First-principles data

SCAN+rVV10 run on YCu3AsP [P3m1], 1/1 SL finished: E_f = -0.60 eV atom⁻¹
PBEsol+DMFT run on La2FeIrPd2Sb4 [P4mm], 1/1 SL finished: maximum long-time d-shell magnetic moment in the paramagnetic phase = 0.578 μ_B, maximum instantaneous local moment of a d shell = 1.772 μ_B, quasiparticle mass renormalization = 1.270
SevenNet-0 (machine-learned potential) run on nickel nitride (Ni2N) [Pnnm] (remark: doubtful: it relaxed to a cell whose proportions differ from the given one's by over 8%) finished: V/N = 9.4 Å³ per atom
vdW-DF run on Al2SeSBrCl [Pm], 1/1 SL finished: calculated band gap = 2.58 eV
PBEsol run on CsCl-type VRu finished: electronic DOS in a window of about ±0.4 eV centered on the Fermi energy = 1.627 states/eV per atom
HSE06 run on molybdenum tungsten nitride (MoWN4) [P-6m2], 2/2 SL finished: calculated band gap = 1.30 eV
TPSS run on Mo-W-Pt-Pd compound MoWPt4Pd4 [P2/m], 1/1 SL (remark: doubtful: it includes the strain energy of another functional's geometry) finished: E_f = -0.21 eV atom⁻¹
LAK run on CrSCl, nanosheet finished: magnetic moment per atom = 1.00 μB per atom
LDA run on AgPO2 [Pm] finished: V/N = 13.9 Å³ per atom
r2SCAN run on CdNiSn2N4 [I-4], 1 + 1 superlattice finished: optical reflectivity at a wavelength of 589 nm = 20.85 %, refractive index n (λ = 589 nm) = 2.345, imaginary part of the refractive index at 589 nm = 0.813, refractive index n (λ = 193 nm) = 2.048, imaginary part of the refractive index at 193 nm = 1.188
LDA run on Ca2Pb2AsP [P4mm] finished: V/N = 26.0 Å³ per atom
r2SCAN run on GeP, nanosheet, bilayer, parallel stacking, P over Ge finished: ionization potential = 5.48 eV
HSE06 run on AgAlGaS3Br [Pm], 2/2 SL finished: avg. distance from Ga to its 4 NNs = 2.299 angstrom, avg. distance from Al to its 4 NNs = 2.273 angstrom
PBEsol+D3(BJ) run on CaMgPN3 [Cm], 1 + 1 superlattice finished: effective mass of electrons = 0.40 m_0
PET-OMat-S (machine-learned potential) run on Y-Fe-Ag compound Y2FeAg [P4/mmm] finished: V/N = 21.3 Å³ per atom
PBEsol run on Al-Ga compound AlGa [C2/m], 2/2 SL (remark: doubtful: it relaxed to a cell whose proportions differ from the given one's by over 8%) finished: V/N = 17.5 Å³ per atom
SevenNet-0 (machine-learned potential) run on vanadium cobalt silicide (VCo2Si3) [R3m] finished: V/N = 13.3 Å³ per atom
PET-OMAD-S (machine-learned potential) run on zinc-blende GaSb [F-43m] finished: V/N = 28.5 Å³ per atom
PBEsol+DMFT run on V2FeRu [P4/mmm], 1 + 1 superlattice finished: calculated band gap = 0.00 eV
HSE06 run on CaMgZn2O2S2 [P3m1], 2/2 SL finished: V/N = 16.2 Å³ per atom
r2SCAN run on calcium yttrium selenide (CaYSe2) [P4/mmm] finished: E_f = -2.16 eV atom⁻¹
EAM (force field) run on A15 Ti3Pt finished: V/N = 17.2 Å³ per atom; vs observed: volume = 15.91 Å³/atom (diffraction)
r2SCAN run on zircon-type GdVO4 (remark: doubtful) finished: directional harmonic mean hole mass ⟨1/mh*⟩⁻¹ = 6.497 m_0
HSE06 run on calcium lanthanum copper selenide (CaLaCuSe3) [P21/m] finished: V/N = 26.1 Å³ per atom
PBEsol run on copper aluminum gallium oxide (Cu2AlGaO4) [P2/m], 1/1 SL finished: mean electronic dielectric constant ε∞ = 5.872, directionally averaged long-wavelength refractive index = 2.423
PBEsol run on Sc2Rh4Ni2BC [P4/mmm], 1/1 SL finished: V/N = 12.7 Å³ per atom
N12-SX run on scandium selenide (Sc2Se3), nanosheet, bilayer, 0° twist, Se over deeper-lying Se finished: calculated band gap = 2.25 eV
SCAN run on La-Ag-Al-Pb compound LaAg2AlPb [I4mm], 1/1 SL finished: electronic DOS in a window of about ±0.4 eV centered on the Fermi energy = 0.375 states/eV per atom
rev-vdW-DF2 run on hafnium zirconium titanium telluride (HfZrTi2Te8) [P21/m], 2/2 SL finished: calculated band gap = 0.00 eV
PET-OMat-S (machine-learned potential) run on Pt-Rh-Mg-In compound Pt3Rh3Mg4In2 [P4/mmm], 1/1 SL finished: E_f = -0.61 eV atom⁻¹
HSE06 run on cesium barium antimonide (CsBaSb) [P63/mmc] finished: G_Hill = 15.15 GPa, VRH Young's modulus = 36.92 GPa, elastic stiffness constant C11 = 43.59 GPa, elastic stiffness constant C12 = 17.18 GPa, elastic stiffness constant C13 = 11.42 GPa, elastic stiffness constant C33 = 33.01 GPa
PBEsol run on Ta-Cr-Co compound Ta2Cr3Co [R-3m] finished: V/N = 13.1 Å³ per atom